Calculated properties

Task: estimate the GGA-PBE result for C substituting for N (next to 1 In, 4 Sc and 1 Y) in Y2Sc2InN5 [I4/mmm] (4% C) (remark: doubtful: the moment doesn't fit the electron count, so bands are partly filled on this k-mesh).
Answer: total spin moment m$_{s}$ of the cell 0.556 μ_B and maximum site-projected spin moment 0.188 μ_B

Task: estimate the r²SCAN result for the (11$\bar{2}$0) face of trigonal CdSiNSb [P3m1] (thickness t = 7.8 Å).
Answer: average distance from each atom to its closest neighbor 2.020 Å, geometric slab thickness excluding atomic radii 6.862 Å and shortest nearest-neighbor distance 1.627 Å

Measurements on V2B3 (Cmcm) find a = 3.06, b = 18.429, c = 2.984 Å (diffraction, on the paper's own axes).
Q: What does GGA-PBE give for orthorhombic vanadium boride (V$_{2}$B$_{3}$) [Cmcm]?
A: The unit-cell parameter a is 3.036 Å, the unit-cell edge length b is 18.40 Å, the c lattice constant is 2.978 Å, the density is 5.363 g/cm^3, the average distance from each atom to its closest neighbor is 1.944 Å and the shortest nearest-neighbor distance is 1.724 Å.

Task: estimate the RPBE result for the (111) face of antifluorite Ir$_{2}$P (thickness t = 12.9 Å).
Answer: density of states N(E) averaged over approximately E$_{F}$ ± 0.2 eV 0.409 states/eV per atom

Q: What does optB88-vdW give for a sheet of rucklidgeite (PbBi$_{2}$Te$_{4}$) [R$\bar{3}$m] (thickness 1 layer)?
A: The IP is 5.67 eV.

Q: What does PET-OMAD-S+D3(BJ) (machine-learned potential) give for monoclinic W$_{3}$S$_{5}$Se [Cm]?
A: The volume is 16.9 A^3/atom.

Task: estimate the HSE result for the (010) surface of MgCdZn2S4 [Cm] (7.8 Å film).
Answer: computed E$_{gap}$ 3.64 eV

Q: What does GGA-PBEsol give for Hf5Al2C3 [R-3m]?
A: The formation energy is -0.82 eV per atom.